DFT results

* cubic Ru2ZrHf (Fm-3m): DFT-r2SCAN bulk modulus K 202 GPa
* HfPt2Ag (Pmmn): DFT-r2SCAN volume per atom 17 Å³/atom
* BiSb2Se4 (Cmcm): r2SCAN+rVV10 magnetic moment per atom 0.0 μB per atom
* monoclinic Ge2Te3 (C2/m): r2SCAN+rVV10 formation enthalpy 0.0 eV atom⁻¹
* MoSi2-type PdTi2 (I4/mmm), (1 0 3) slab: DFT-r2SCAN specific surface energy 1.9 J m⁻²
* orthorhombic Ta2Bi2CaO9: an optimally tuned hybrid with spin-orbit coupling calculated energy gap 4.6 eV
* enstatite (MgSiO3): DFT-r2SCAN electronic dielectric permittivity εel (r2SCAN meta-GGA) 2.73 [expt.: electronic permittivity = 2.76 (along a, 60 K, polarised infrared reflectance)]
* triclinic BiHg8 (P-1), (1 1 1) slab: DFT-r2SCAN WF 4.0 eV
* rhombohedral AlAsO3 (R-3): r2SCAN+D4, harmonic lowest zone-centre optical mode frequency calculated with r2SCAN (negative if imaginary) 192 cm-1, r2SCAN maximum zone-center phonon frequency without the nonanalytic correction 812 cm-1, lowest r2SCAN vibrational frequency among modes that double the unit cell (negative for an imaginary mode) 24 cm-1, most negative vibrational frequency with the r2SCAN meta-GGA (0 if all frequencies are real) 0 cm-1, phonon cutoff frequency from r2SCAN 856 cm-1, mean vibrational frequency from the r²SCAN functional 439 cm-1
* tetragonal Pr4SbTe3 (I4/mmm): r2SCAN+rVV10 rigidity modulus 29 GPa, elastic modulus (E) 75 GPa
* Nb3Ga2 (P4/mbm): DFT-r2SCAN rigidity modulus 107 GPa, elastic modulus (E) 268 GPa
* tetragonal InAgTm2 (P4/mmm): DFT-r2SCAN formation enthalpy -0.5 eV atom⁻¹
* monoclinic Al15Si8SbSe8 (C2), temperature: 300, carriers: holes, doping: 19: AMSET in r2SCAN AMSET-calculated hole mobility μh at 300 K 35 cm²/Vs, AMSET thermopower at 300 K for 10¹⁹ cm⁻³ hole doping 333 uV/K, AMSET power factor S²σ at optimal hole doping at 300 K 9.5 μW/(cm K²)
* tetragonal Al2ZrGe (P4/mmm), (1 1 1) slab: DFT-r2SCAN WF 4.2 eV
* cubic VHf7O16 (Fm-3m): DFT-r2SCAN (remark: the magnetic order is undecided) maximum atomic magnetic moment μ_max 0.94 Bohr magnetons, magnetization 0.05 T, energy advantage of parallel spin alignment over the best alternative arrangement 0.0 meV per magnetic atom
* PbHfO3 (I4/m), (100) surface: DFT-r2SCAN specific surface energy 0.4 J m⁻²
* tetragonal Pd6FeMn (P4/mmm): DFT-r2SCAN formation enthalpy -0.3 eV atom⁻¹
* trigonal ZnNi2Si2 (P-3m1), (0001) slab: DFT-r2SCAN (remark: on (0001), O next to Si, H to Ni) DFT-r2SCAN reaction barrier for H2O dissociation starting from the free molecule and clean surface 0.02 eV, ΔE‡_diss(H2O*, r²SCAN) 0.35 eV, ETS(H2O dissociation, r²SCAN) 0.02 eV
* orthorhombic IrSc3 (Pnma): DFT-r2SCAN γ (most stable face and termination) 1.31 J m⁻²
* CoPSe (Pbca): r2SCAN+rVV10 volume per atom 15 Å³/atom
* tetragonal VFeSbO6 (P42nm): r2SCAN+U mass density 5.63 g/cm3, energy above the lowest-energy combination of other phases -3 meV/atom
* tetragonal CuY5Te4 (I4/m): r2SCAN+rVV10 magnetic moment per atom 0.0 μB per atom
* tetragonal InTm2Te (P4/mmm): r2SCAN+rVV10 (remark: 4f moments left out) maximum atomic magnetic moment μ_max 0.19 Bohr magnetons, magnetization 0.00 T, absolute value of the spin polarization at EF 0.00 %, energy advantage of parallel spin alignment over the best alternative arrangement -11 meV per magnetic atom
* HfSnNb2(PO4)6 (R3), (01-12) surface: DFT-r2SCAN (remark: may be polar) specific surface energy 1.0 J m⁻²